Within HSE, K1 O6 Sc1 Ti2 (No. 15) is found to have a computed E_gap of 5.07 eV.
Within LDA (VWN), the (100) surface of GaAl2N3 (I-4m2) (9.4 Å film) is found to have a computed E_gap of 2.26 eV. Experiment gives GaAl2N3 (alloy, P63mc) a band gap of 4.87 eV (film, optical transmittance and reflectance).
The (110) surface of CsMoO3 (P21/m) (8.0 Å film) was studied in HSE, where its computed E_gap equals 2.65 eV.
Within HSE, a (001)-oriented film of Au2 Zn4 Zr3 (film thickness ca. 14 Å, Miller–Bravais indices {10-11} in the hexagonal parent, Cu substitution at the outermost Zn positions) is found to have a computed E_gap of 0.00 eV.
Within HSE, the Ag1 Au4 Mn1 (101) surface (No. 123) (12.5 Å thin film) (remark: not the ground state) is found to have a computed E_gap of 0.00 eV.
the Ca1 O5 Sr4 (110) surface (No. 87) (11.3 Å thin film) was studied in HSE, where its computed E_gap equals 3.31 eV.
The (100) surface of CaMgCu (P4/nmm) (12.7 Å film) was studied in HSE, where its computed E_gap equals 0.00 eV.
Within GGA-PBEsol, the (11-20) surface of CsIrS2 (P63/mmc) (3.8 Å film) is found to have a computed E_gap of 0.00 eV.
the Al1 Mn1 Si1 (001) surface (No. 129) (17.1 Å thin film) was studied in v2-sregTM, where its computed E_gap equals 0.00 eV.
A 2D sheet of rhombohedral CrCl3 (2-layer-thick film) was studied in vdW-DF-cx, where its computed E_gap equals 1.65 eV. Experiment gives CrCl3 (2D monolayer of edge-sharing CrCl6 octahedra, R-3) a band gap of 2.68 eV (monolayer, film, 4.3 K, scanning tunnelling spectroscopy).
Within HSE, the As2 P1 Pd8 (100) surface (No. 12) (20.2 Å thin film) is found to have a computed E_gap of 0.00 eV.
Within HSE, Cu2 Ge1 S1 Se2 (No. 44) is found to have a computed E_gap of 0.00 eV.
MgZnSSe (Pm) was studied in evGW@r2SCAN, where its computed E_gap equals 4.04 eV.
the Ca1 Cd1 H1 P1 (11-20) surface (No. 186) (4.2 Å thin film) was studied in HISS, where its computed E_gap equals 3.03 eV.
As2 Au2 Bi1 Pd2 Sb1 Sr2 (No. 74) was studied in r2SCAN+SOC, where its computed E_gap equals 0.00 eV.
Within LDA, Ir3 V1 Y2 (No. 166) is found to have a computed E_gap of 0.00 eV.